Simulation summary

Al3BN4 (P-43m, No. 215)
functional: PET-OMat-S (machine-learned potential)
V/N: 9 Å³ per atom

MgScPtZn (F-43m)
functional: LDA
DOS within ~0.2 eV of E_F: 0.519 states/eV per atom
mean Fermi velocity ⟨v_F⟩: 6.115 10⁵ m/s
G_Hill: 44.19 GPa
E_Hill: 117.7 GPa
single-crystal elastic constant C11: 144.6 GPa
single-crystal elastic constant C12: 102.5 GPa

NaLi2As (R3m)
functional: M11
calculated E_g^dir: 4.653 eV

RbMg4P3 (P4/mmm, No. 123)
functional: r²SCAN
remark: without LO-TO splitting
highest Γ-point phonon frequency: 368 cm⁻¹

Cu2SnS2Se (Imm2, No. 44)
functional: r²SCAN
lowest zone-center optical phonon frequency (negative if imaginary): 64.40 cm⁻¹
average lattice thermal conductivity at 300 K: 4.304 W/(m·K)
mean κ_lat of the monoisotopic crystal at T = 300 K: 4.344 W/(m·K)

1T-tantalum diselenide (P-3m1, No. 164), under uniaxial strain of -1.6% in the [11-20] direction
functional: BEEF-vdW
calculated bandgap: 0.0 eV
experiment: unstrained TaSe2 (P63/mmc): band gap 0 eV (a metal, no gap)

BaMgGa3 (I-4m2, No. 119)
functional: HSE06
bulk modulus K: 45 GPa

Zr2N (P-3m1)
functional: PBEsol
calculated density: 6.815 g/cc
mean nearest-neighbor separation: 2.258 Å
a-axis length: 3.256 Å
lattice constant c: 5.215 Å
minimum distance from Zr to any other atom: 2.258 Å

Rh3Ag (Cmmm, No. 65)
functional: PET-OMAD-S (machine-learned potential)
formation energy from the elements: 0.2 eV/atom

Y2Pd2O5 (P42/m)
functional: r²SCAN
total (electronic + ionic) dielectric constant: 17

YScCO (P6_3mc, No. 186)
functional: MS-B86bl
directional harmonic mean hole mass ⟨1/m_h*⟩⁻¹: 1.137 m_0

TiNi2Al9 (P-1)
functional: BEEF-vdW
formation energy from the elements: -0.2 eV/atom